SevenNet-l3i5 (machine-learned potential) gives AgNb [Pmma] a volume per atom of 18 Å³ per atom.
DFT-PBE predicts that lead(II) metasilicate [Pm-3m] (fixed PbGeO3 cell) (remark: without LO-TO splitting) has a top zone-centre optical mode of 416 1/cm.
DFT-PBE gives BaO6PbTi2 [P4/mmm] a volume per atom of 13 Å³ per atom.
PBE+U gives FeNb2O9Sr3 [P-3m1] a formation enthalpy of -3.0 eV/atom.
DFT-PBE gives CoN [F-43m] an average DOS within approximately ±0.2 eV of the Fermi level of 0.743 states/eV per atom and a mean Fermi velocity ⟨vF⟩ of 4.897 10⁵ m/s.
DFT-HSE06 gives Bi2FeAlO6 [P4/mmm] (remark: doubtful) a largest local magnetic moment (spin contribution) of 0.855 μB.
DFT (LDA) gives α-tin(II) oxide [P4/nmm] an average DOS within approximately ±0.2 eV of the Fermi level of 0.054 states/eV per atom.
DFT-PBEsol gives Li2VO3 [Cc] (remark: doubtful: it includes the strain energy of another functional's geometry) a formation enthalpy of -2.4 eV/atom.
GFN1-xTB (tight binding) gives Al8AsP7 [Cm] a lowest zone-center optical phonon frequency (negative if imaginary) of 79.79 1/cm.
DFT-PBEsol predicts that L12 Au3Pd (uniaxial [001] strain of +1.5%) has a volume per atom of 16 Å³ per atom.
rev-vdW-DF2 gives MoSe2Te2W [P3m1] (uniaxial [1-100] strain of -0.8%) an average transverse strain of 0.152 %.
DFT-PBEsol gives Al4GaN8Sc3 [R-3m] (remark: doubtful: it includes the strain energy of another functional's geometry) a formation enthalpy of -1.4 eV/atom.
GW (G₀W₀@LDA) gives Br2KTl [P-3m1] a calculated band gap of 4.9 eV.
DFT-PBE gives O8Ti3Zr [C222] (uniaxial [010] strain of +1.5%) (remark: doubtful) a hole effective mass (harmonic mean over directions) of 2.896 m_e.
WC predicts that calcium difluoride [P4_2/mnm] (pressure: 2.5 GPa) (remark: doubtful: it includes the strain energy of another functional's geometry) has a ΔH relative to the CaF₂-type structure of 97.50 meV/atom.
DFT-PBEsol predicts that MoNbTi2O8 [C2/m] has a d_min(O–first shell) of 1.956 Å and a longest center-to-vertex distance in the O coordination polyhedron of 2.030 Å.
SevenNet-0 (machine-learned potential) predicts that NaNbO2 [P-3m1] has a formation enthalpy of -1.7 eV/atom.
MACE-MPA-0 (machine-learned potential) predicts that CuFe2Ni5 [Pmmm] (+0.5% equibiaxial strain in (001)) has an E_strained − E_unstrained of 0.456 meV/atom and a mean in-plane stress (negative in compression) of 1.269 GPa.
PBEsol+SOC predicts that GePb4Sn3 [P2] (uniaxial [001] strain of +2%) has an average DOS within approximately ±0.2 eV of the Fermi level of 0.148 states/eV per atom.
HSE06@PBE gives Al2LaO6Y [P4/mmm] (pressure: 3 GPa) a calculated lowest direct band-gap energy E_dir of 5.361 eV.
DFT (LDA) predicts that B4Cr3Ga [Pmmm] has an average DOS within approximately ±0.2 eV of the Fermi level of 0.554 states/eV per atom.
PBE+U gives Eu2Pd2Sn [P4/mbm] a formation enthalpy of -0.7 eV/atom.
MACE-MPA-0 (machine-learned potential) gives Cr3Fe3Sn2 [P-6m2] an elastic tensor component C44 of 39.64 GPa, a polycrystalline Poisson's ratio ν (Hill average) of 0.292, a longitudinal wave speed cL in a polycrystal of 4.660 km s⁻¹, a polycrystalline transverse sound velocity of 2.526 km s⁻¹ and a θD from the mean sound velocity of 347.2 K.
PET-OMat-S+D3(BJ) (machine-learned potential) gives cubic hafnium(IV) oxide [Fm-3m] a volume per atom of 11 Å³ per atom. Measurements on it find a volume of 11.15 Å³/atom (diffraction).